Calculated properties

* rocksalt CdS, +3% biaxial strain in the (111) plane: SCAN0 computed E<sub>g</sub>^dir 3.189 eV [lab value: unstrained CdS (P63mc): band gap 2.42 eV]
* Mg2PbSiAs4 [I-4]: rVV10 computed E<sub>g</sub>^dir 0.532 eV